{"formula": "NaCl-type strontium monoxide", "case": "uniaxial strain ∥ [111]: -2.4%, transverse dimensions constant", "xc": "r2SCAN+D4", "min. optical phonon freq. at Γ (imag. as negative) [cm^-1]": 228.3, "average ε_∞": 3.534, "orientationally averaged refractive index in the long-wavelength limit": 1.880, "birefringence (n_e − n_o)": -0.008, "experiment": "unstrained SrO (NaCl type, Fm-3m): electronic permittivity 3.31; unstrained SrO (rock-salt, Fm-3m): refractive index 1.88 (at 535 nm)"}
{"formula": "lithium rhenate(VII) (LiReO4)", "sg": "I-4", "xc": "MACE-MPA-0 (machine-learned potential)", "remark": "doubtful", "G_H [GPa]": 5.27, "E_VRH [GPa]": 14.74, "VRH Poisson's ratio": 0.400, "longitudinal wave speed c_L in a polycrystal [km s⁻¹]": 3.430, "S-wave velocity of the polycrystalline material [km s⁻¹]": 1.402, "Debye temperature from elastic wave velocities [K]": 158.3}
{"formula": "Pt2Ti", "sg": "Cmcm", "xc": "DFT (PBEsol)", "S-wave velocity of the polycrystalline material [km s⁻¹]": 1.803, "Debye temperature from elastic wave velocities [K]": 245.5}
{"formula": "Cu4PtHf", "sg": "F-43m", "xc": "DFT (PBEsol)", "VRH Poisson's ratio": 0.330, "longitudinal wave speed c_L in a polycrystal [km s⁻¹]": 4.713, "S-wave velocity of the polycrystalline material [km s⁻¹]": 2.373, "Debye temperature from elastic wave velocities [K]": 336.4}
{"formula": "AgSr2O2I", "sg": "R-3m", "xc": "PET-MAD-S 1.6 (machine-learned potential)", "second-order elastic constant C44 [GPa]": 15.41, "VRH Poisson's ratio": 0.324, "longitudinal wave speed c_L in a polycrystal [km s⁻¹]": 3.942, "S-wave velocity of the polycrystalline material [km s⁻¹]": 2.010, "Debye temperature from elastic wave velocities [K]": 230.1}
{"formula": "Hf2NSe", "sg": "P6_3/mmc", "xc": "SevenNet-0 (machine-learned potential)", "min. optical phonon freq. at Γ (imag. as negative) [cm^-1]": 42.47}
{"formula": "PtMn2Ge", "sg": "P4/mmm", "case": "-3.6% [100] uniaxial strain", "xc": "DFT (PBEsol)", "min. optical phonon freq. at Γ (imag. as negative) [cm^-1]": 130.0}
{"formula": "Ge2O3", "sg": "R-3", "xc": "rVV10", "formation energy from the elements [eV atom⁻¹]": -1.55}
{"formula": "Cr2Ni3Pt3", "sg": "Fmmm", "xc": "PBEsol+SOC", "total magnetic moment per atom [Bohr magnetons per atom]": 0.57}
{"formula": "AgIrTe4", "sg": "P2/m", "case": "P = 1 GPa", "xc": "r2SCAN meta-GGA", "min. optical phonon freq. at Γ (imag. as negative) [cm^-1]": 58.13}
{"formula": "Cu2SrS2", "sg": "I4/mmm", "xc": "DFT (PBEsol)", "electron band mass [m₀]": 0.26}
{"formula": "PbCd2S3", "sg": "Imm2", "xc": "DD-RSH-CAM", "calculated energy gap [eV]": 2.95}
{"formula": "ZnAlBS4", "sg": "I-4", "xc": "RPA@r2SCAN", "formation energy from the elements [eV atom⁻¹]": -1.04}
{"formula": "LiTiHf", "sg": "P4/nmm", "xc": "DFT (PBEsol)", "formation energy from the elements [eV atom⁻¹]": 0.17}
{"formula": "α-strontium metasilicate", "case": "(001) biaxial strain, ε = +3.6%", "xc": "r2SCAN meta-GGA", "remark": "doubtful: two programs disagree under PBEsol", "ΔE vs. the undeformed cell [meV atom⁻¹]": 12.26}
{"formula": "CoFeSi4", "sg": "I422", "xc": "r2SCAN meta-GGA", "density of electronic states g(E) within roughly 0.4 eV on either side of the Fermi level [states/eV per atom]": 0.524, "maximum phonon frequency at Γ (simulation cell) [cm^-1]": 444.9}
{"formula": "Tl2ZnGeS4", "sg": "I-42m", "case": "on the lattice of Tl2CdGeS4", "xc": "DFT (PBEsol)", "remark": "without LO-TO splitting", "highest-frequency Γ mode without LO–TO splitting [cm^-1]": 371}
{"formula": "BiAuOSe", "sg": "Cmme", "xc": "MACE-MPA-0 (machine-learned potential)", "remark": "without LO-TO splitting", "highest-frequency Γ mode without LO–TO splitting [cm^-1]": 391}
{"formula": "skippenite (Bi2Se2Te)", "sg": "R-3m", "case": "-1.5% biaxial strain in the (0001) plane", "xc": "DFT-LDA", "remark": "without LO-TO splitting", "highest-frequency Γ mode without LO–TO splitting [cm^-1]": 173, "experiment": "unstrained Bi2Se2Te (rhombohedral tetradymite-type, R-3m): highest zone-centre phonon 159 cm⁻¹ (300 K, polarised micro-Raman)"}
{"formula": "Mn2CaAs2", "sg": "P-3m1", "case": "(0001) biaxial strain, ε = +3%", "xc": "TM", "remark": "not the ground state", "atomic volume [Å³/atom]": 19.3}
{"formula": "ZnGaFe4", "sg": "P-1", "xc": "MACE-MPA-0 (machine-learned potential)", "maximum phonon frequency at Γ (simulation cell) [cm^-1]": 244.7}
{"formula": "TaMo3S4Se4", "sg": "P3m1", "xc": "GFN1-xTB (tight binding)", "remark": "doubtful: it relaxed to a cell whose proportions differ from the given one's by over 8%", "atomic volume [Å³/atom]": 18.6}
{"formula": "KLaS2", "sg": "R-3m", "case": "-1.5% uniaxial strain along [1-100]", "xc": "PET-OMat-S (machine-learned potential)", "remark": "without LO-TO splitting", "highest-frequency Γ mode without LO–TO splitting [cm^-1]": 236}
{"formula": "VW3N4", "sg": "Amm2", "xc": "mBEEF", "calculated energy gap [eV]": 0.00}